First-principles data

When unstrained BeO (P42/mnm) is measured, the volume is 6.97 Å³/atom (diffraction).
Task: estimate the MACE-MPA-0 (machine-learned potential) result for β-beryllium oxide (+1.5% biaxial strain in the (110) plane).
Answer: V/N 7.4 Å³ per atom

Q: What does r2SCAN+rVV10 give for MoW₄C₄ (space group I4/m, #87)?
A: The V/N is 11.0 Å³ per atom.

Task: estimate the r2SCAN-L result for BaKAs (space group F4̄3m, #216).
Answer: V/N 39.2 Å³ per atom

Task: estimate the DFT (LDA) result for Ca₂NaPO (space group P4/mmm, #123).
Answer: computed Eg (direct) 0.870 eV

As measured, CeO2 (Fm-3m) has a band gap of 3.2 eV (approximate value).
Task: estimate the DFT-r2SCAN result for ceria (CeO₂) (space group Fm3̄m, #225).
Answer: computed electronic band gap 2.20 eV

Task: estimate the SCAN result for Al₃Rh₂Ti (space group P4/mmm, #123).
Answer: D(E) averaged from about 0.4 eV below to about 0.4 eV above EF 0.435 states/eV per atom

Q: What does DFT-PBEsol give for InAgAuCu (space group I4̄m2, #119)?
A: The D(E) averaged from about 0.2 eV below to about 0.2 eV above EF is 0.307 states/eV per atom, the avg. Fermi velocity vF is 11.03 10⁵ m/s, the VRH shear modulus G is 28.03 GPa, the VRH Young's modulus is 78.28 GPa, the stiffness matrix element C11 is 140.1 GPa and the stiffness matrix element C12 is 118.6 GPa.

Task: estimate the MACE-MPA-0 (machine-learned potential) result for silver metaborate (space group Cc, #9) (remark: doubtful: it relaxed to a cell whose proportions differ from the given one's by over 8%).
Answer: wavenumber of the lowest-lying optical phonon at the Brillouin zone centre (negative if imaginary) 48.35 cm⁻¹

Q: What does PET-OMAD-S (machine-learned potential) give for AgPS (space group Pnma, #62) (-2.4% biaxial strain in the (001) plane)?
A: The V/N is 19.6 Å³ per atom.

Task: estimate the HISS result for SnGaInCdAs₄ (space group I4̄, #82).
Answer: computed electronic band gap 0.91 eV

Q: What does DFT-HSE06 give for AgK₂SbO₄ (space group I4̄, #82) (+1% biaxial strain in the (001) plane)?
A: The computed electronic band gap is 2.52 eV.

Task: estimate the AM05 result for TiNbMoGe (space group P4mm).
Answer: computed electronic band gap 0.00 eV

Q: What does DFT-r2SCAN give for Na3LiCu4S4 (space group C2/m)?
A: The CBM effective mass is 0.18 m_e.

Q: What does r2SCAN+SOC give for Ag2CuAl (space group P4/mmm)?
A: The D(E) averaged from about 0.4 eV below to about 0.4 eV above EF is 0.278 states/eV per atom.

Q: What does DFT-HSE06 give for Cd3Zn2SeS3Te (space group Cm)?
A: The V/N is 25.4 Å³ per atom.

Task: estimate the PET-OMat-S (machine-learned potential) result for SrPbWO6 (space group P312).
Answer: stiffness matrix element C44 28.35 GPa, νH 0.324, longitudinal wave speed cL in a polycrystal 4.221 km/s, speed of sound (shear waves, polycrystal) 2.156 km/s and θD from the mean sound velocity 286.1 K

Task: estimate the DFT-PBEsol result for AuKRbAs (space group P2₁/m, #11) (on the lattice of RbKAgAs) (remark: doubtful).
Answer: total (electronic + ionic) dielectric constant 13.4

Task: estimate the EAM (force field) result for Ag₂Ti (space group P6/mmm, #191) (remark: without LO-TO splitting).
Answer: highest Γ-point phonon frequency 178 cm⁻¹

Task: estimate the DFT-PBEsol result for BiMgRbCl₆ (space group P312, #149).
Answer: computed Eg (direct) 4.056 eV

Q: What does WC give for PtRb₂ (space group Fm3̄m, #225) (remark: doubtful)?
A: The reciprocal of the direction-averaged inverse hole effective mass is 6.612 m_e.

Q: What does DFT-HSE06 give for Cs2AgCl7 (space group I4/mmm)?
A: The computed electronic band gap is 1.74 eV.

Q: What does DFT-HSE06 give for TiV₂SiC₄ (space group P3m1, #156)?
A: The wavenumber of the lowest-lying optical phonon at the Brillouin zone centre (negative if imaginary) is 108.7 cm⁻¹.

Q: What does r2SCAN+D3(BJ) give for NbTa₃Te₈ (space group R3̄m, #166)?
A: The V/N is 27.4 Å³ per atom.

Task: estimate the DFT-r2SCAN result for SnAg₂Au (space group C2/m, #12).
Answer: D(E) averaged from about 0.4 eV below to about 0.4 eV above EF 0.298 states/eV per atom